Calculated properties

(001) monoclinic SrPO3F surface in P2_1/c, 10.3 Å slab; HSEsol; electron affinity χ 1.39 eV
monoclinic ordered GeS0.5Se0.5 in Cm, neutral vacant Ge site (site 4 of 8), supercell of 48 atoms; DFT-HSE06; computed largest spacing between adjacent energy levels near the Fermi level 0.429 eV; computed energy separation between the highest filled and lowest empty states 0.000 eV; vs measured: undoped GeS0.5Se0.5 (alloy, Pnma): band gap = 1.38 eV (polarised absorption and photoreflectance)
tetragonal Cu5AuPt2 in I4/mmm, Co substitutional on Cu (next to 8 Cu and 4 Pt), 1 out of 20; r2SCAN+rVV10; mean density of states in a window of roughly ±0.4 eV centred on EF 0.405 states/eV per atom; spin polarization near the Fermi level -9.45 %; net spin magnetization integrated over the cell 2.269 Bohr magnetons; largest single-site spin moment (m_max) 2.122 Bohr magnetons
ZnAl in P4/mmm, Mg substituting for Zn, 1 in 16; DFT-PBEsol; mean density of states in a window of roughly ±0.4 eV centred on EF 0.328 states/eV per atom
monoclinic TeSe2 in C2/m, two-dimensional (2D) nanosheet, 1-layer-thick film; G0W0+BSE; lowest direct exciton binding energy 0.617 eV; lowest optically allowed excitonic transition energy 2.383 eV
monoclinic BaS2 in C2/c; PET-OMAD-S+D3(BJ) (machine-learned potential); atomic volume 27.2 Å³ per atom; vs measured: volume = 29.04 Å³/atom (diffraction)
tetragonal UAsS in I4/mmm, neutral vacant As site, pure-element reservoirs, 30-atom supercell; MACE-MPA-0 (machine-learned potential); formation energy 1.13 eV
rhombohedral ordered GaSe0.5S0.5 in R-3m; r2SCAN+D3(BJ); a 3.679 Å; unit-cell parameter c 47.27 Å